Computed values

DFT (PBEsol) run on Zn4SSe2Te (P3m1) finished: heat of formation = -0.60 eV per atom
DFT (PBEsol) run on LaLiGa3 (I-4m2) (remark: doubtful: it includes the strain energy of another functional's geometry) finished: heat of formation = -0.55 eV per atom
MACE-MPA-0 (machine-learned potential) run on Fe7Co (Im-3m) finished: heat of formation = -0.01 eV per atom
WC run on Rb4AgInH8 (Cmmm) finished: heat of formation = -0.04 eV per atom
rev-vdW-DF2 run on MoReSe4 (P-6m2) (remark: doubtful: it includes the strain energy of another functional's geometry) finished: heat of formation = -0.37 eV per atom
SCAN run on PbZrO2Se (P4/mmm) finished: heat of formation = -2.05 eV per atom
DFT (PBE) run on NbSnS4 (P2/m) (remark: doubtful: it includes the strain energy of another functional's geometry) finished: heat of formation = -0.63 eV per atom
DFT (PBEsol) run on Sr2Hg4CdTl (R-3m) finished: heat of formation = -0.42 eV per atom
SevenNet-l3i5 (machine-learned potential) run on AgScF4 (R-3m) finished: heat of formation = -2.94 eV per atom
BLYP run on niobium phosphide (P-6m2) finished: heat of formation = -0.88 eV per atom
r²SCAN+D3(BJ)-ATM run on SbNbO4 (P-1) finished: heat of formation = -2.27 eV per atom
DFT (PBEsol) run on Bi2TiAlO6 (Amm2) finished: heat of formation = -2.14 eV per atom
DFT (PBE) run on KBiTi2O6 (P4/mmm) finished: heat of formation = -2.37 eV per atom
DFT (PBE) run on SrAuBi (P63/mmc) finished: heat of formation = -0.75 eV per atom
r²SCAN+rVV10 run on ordered In0.5Ga0.5Se (P63mc) (remark: doubtful: it includes the strain energy of another functional's geometry) finished: heat of formation = -0.63 eV per atom
SevenNet-0 (machine-learned potential) run on CuBiO3 (R-3c) finished: heat of formation = -0.81 eV per atom
DFT (PBE) run on PbSn (I-4m2) finished: heat of formation = 0.11 eV per atom
PET-OMat-S (machine-learned potential) run on YSc6InN8 (C2/m) finished: heat of formation = -1.63 eV per atom
DFT (r2SCAN) run on Na4SrCS (P-6m2) (remark: doubtful: it includes the strain energy of another functional's geometry) finished: heat of formation = -0.02 eV per atom
DFT (PBE) run on Cr3Pd5Pb2 (R-3m) finished: heat of formation = 0.01 eV per atom
PBEsol+D3 run on potassium hydrosulfide (P21/m) finished: heat of formation = -0.96 eV per atom; vs experiment: KHS (R-3m): formation enthalpy = -63.2 kcal/mol (298 K)
PW91 run on magnesium metastannate (R3m) (remark: doubtful: it includes the strain energy of another functional's geometry) finished: heat of formation = -1.72 eV per atom
PBE+D3(BJ) run on HfPtS2Se2 (C2/m) finished: heat of formation = -0.90 eV per atom
WC run on ordered Sn0.75Ge0.25Se (I4/mmm) (remark: doubtful: it includes the strain energy of another functional's geometry) finished: heat of formation = -0.37 eV per atom
PBE+D3 run on beta-silicon nitride, initial symmetry P63/m (remark: doubtful: it includes the strain energy of another functional's geometry) finished: heat of formation = -1.09 eV per atom; vs experiment: formation enthalpy = -828 kJ/mol (powder, 298.15 K, fluorine combustion calorimetry)
DFT (r2SCAN) run on ordered PbSe0.125Te0.875 (C2/m) (remark: doubtful: it includes the strain energy of another functional's geometry) finished: heat of formation = -0.54 eV per atom
MACE-MPA-0 (machine-learned potential) run on ZrTiCr2N4 (P2/m) finished: heat of formation = -1.02 eV per atom
PBE+U run on Ca2MnVO6 (I4/mmm) finished: heat of formation = -2.67 eV per atom
DFT (PBE) run on lutetium scandate (P3m1) (remark: doubtful: it includes the strain energy of another functional's geometry) finished: heat of formation = -3.50 eV per atom
DFT (PBE) run on In2B2N3Sb (Cm) finished: heat of formation = 0.17 eV per atom
SevenNet-l3i5 (machine-learned potential) run on MgHgZn2S4 (P3m1), P3m1 order with 30% unlike pairs finished: heat of formation = -0.77 eV per atom
DFT (PBE) run on LiScCr2O4 (Pmmm) finished: heat of formation = -2.02 eV per atom